Formula, Symmetry, System, experiment, Method, Remark, Result
Co3Ti2Ge, P6_3/mmc, -, -, SevenNet-0 (machine-learned potential), -, compression modulus 193 GPa
Al12MoNb2, Cm, uniaxial [010] strain of +1%, -, DFT (r2SCAN), -, longest Mo–neighbour distance in the first coordination sphere 2.834 Å; average transverse strain -0.213 %
ordered Mg0.2Hg0.8S, P3m1, uniaxial [1-100] strain of -3%, -, ωB97X, -, calculated band-gap energy 5.2 eV
PdNi2Si2, I4/mmm, at 4 GPa, -, DFT (r2SCAN), -, cell length a 3.558 Å; c-axis lattice parameter 10.02 Å; density ρ 7.334 g/cm^3; average distance from each atom to its closest neighbor 2.351 Å; d_min(Si–first shell) 2.250 Å; longest Si–neighbour distance in the first coordination sphere 2.253 Å
SbNiF6, R-3, under 1.5 GPa, -, hybrid DFT (HSE06), -, highest spin magnetic moment among all atomic sites 1.738 Bohr magnetons
L12 InPt3, -, uniaxial [110] strain of -0.8%, -, DFT-PBEsol, -, "electronic DOS in a window of about ±0.2 eV centered on the Fermi energy 0.743 states/eV per atom; mean Fermi velocity ⟨vF⟩ 3.984 10⁵ m/s; elastic strain energy 0.726 meV per atom; uniaxial stress (+ tensile, − compressive) -1.873 GPa"
Pd2Co3Ru2, C2/m, with the lattice vectors of Fe2Co3Pd2, -, HSE12s, -, calculated band-gap energy 0.0 eV
Zr3Hf2N4, P-3m1, -, -, DFT-PBEsol, -, E_form -1.7 eV atom⁻¹
ordered ScRu2Ga0.5In0.5, P4/mmm, -, -, vdW-DF2, -, E_form -0.3 eV atom⁻¹
GeO2, I4/m, -, "GeO2 (rutile, P42/mnm): band gap = 4.6 eV", HLE16, -, calculated band-gap energy 3.4 eV
Co6Hf2B, Fm-3m, -, -, DFT-PBEsol, -, "longitudinal wave velocity of the polycrystalline aggregate 5.523 km s⁻¹; speed of sound (shear waves, polycrystal) 2.970 km s⁻¹; Debye temperature derived from elastic moduli 439.0 K"
RuW3Ta4, Pmmm, -, -, DFT-PBEsol, -, volume 16 Å3/atom
Zr3O, P6_322, -, Zr3O (R-3c): volume = 17.83 Å³/atom (diffraction), DFT (r2SCAN), -, volume 18 Å3/atom
C14H24Sn2, C2/m, with the lattice vectors of C14H24Ge2, -, rVV10, -, harmonic mean of the directional hole effective masses 2.233 m_e
Na2Zn2BiAs, P-4m2, -, -, DFT-PBEsol, -, lowest optical-branch frequency at the BZ center (negative for an imaginary mode) 49.86 cm-1
FeSi5, I4/mcm, with the lattice vectors of FeGa5, -, DFT-PBEsol, -, electronic DOS in a window of about ±0.4 eV centered on the Fermi energy 0.593 states/eV per atom; spin polarization near EF 6.24 %; elastic modulus C11 6.78 GPa; elastic modulus C12 -62.90 GPa; elastic modulus C13 0.15 GPa; elastic modulus C33 152.4 GPa
Pb2Ta2O7, C2/m, -, -, hybrid DFT (HSE06), -, calculated min. direct gap 4.304 eV
V5Ge3, P6_3/mcm, -3% (0001) biaxial strain, unstrained V5Ge3 (P63/mcm): volume = 14.23 Å³/atom (diffraction), DFT (r2SCAN), -, volume 13 Å3/atom
Sn4CoLa, Cmcm, with the lattice vectors of LaCoIn4, -, SG4, -, electronic DOS in a window of about ±0.4 eV centered on the Fermi energy 0.583 states/eV per atom
BaMn2PBi, I4mm, -, -, DFT (r2SCAN), not the ground state, electronic DOS in a window of about ±0.2 eV centered on the Fermi energy 0.524 states/eV per atom; spin polarization near EF -11.18 %; highest spin magnetic moment among all atomic sites 2.462 Bohr magnetons
ZrTiIr4Cu2, P4/mmm, at 4 GPa, -, DFT-PBEsol, -, volume 14 Å3/atom
cubic NbKO3, -, under 8 GPa, -, WC, -, calculated band-gap energy 1.6 eV
AlCu3Co, I4mm, -, -, WC, doubtful: it includes the strain energy of another functional's geometry, E_form 0.0 eV atom⁻¹
ilmenite-type VCuO3, R-3, -, -, SCAN, -, E_form -2.0 eV atom⁻¹
Cr3Ta2, I4/mmm, -, -, MS-B86bl, -, electronic DOS in a window of about ±0.2 eV centered on the Fermi energy 0.694 states/eV per atom
MoTaS4, P-6m2, -0.5% uniaxial strain along [0001], -, r²SCAN+rVV10, -, average transverse strain 0.000 %
ordered Mg0.5Hg0.5S0.75Te0.25, Pmmm, -, -, r²SCAN+rVV10, -, calculated band-gap energy 0.0 eV
ZnLaPTe, R-3m, -, -, r²SCAN+D3(BJ), -, volume 28 Å3/atom
NiFeRh2Zr8, P42_12, "-2.25% biaxial strain parallel to (001), zero out-of-plane strain", -, SG4, -, electronic DOS in a window of about ±0.4 eV centered on the Fermi energy 1.131 states/eV per atom
C4H14Br2CoN2O6, P2_1/c, with the lattice vectors of C4H14Cl2CoN2O6, -, PET-OMat-S (machine-learned potential), without LO-TO splitting, highest phonon wavenumber at q = 0 (without LO–TO splitting) 3499 cm-1
AuRuF6, P-31c, -, -, DFT-PBEsol, -, elastic modulus C11 24.62 GPa; elastic modulus C12 12.54 GPa; elastic modulus C13 15.46 GPa; elastic modulus C33 30.73 GPa; elastic modulus C44 -4.04 GPa; highest spin magnetic moment among all atomic sites 1.574 Bohr magnetons
SrMnSb, P4/nmm, at 4.5 GPa, -, PBEsol+SOC, -, net spin moment 1.2 μB/atom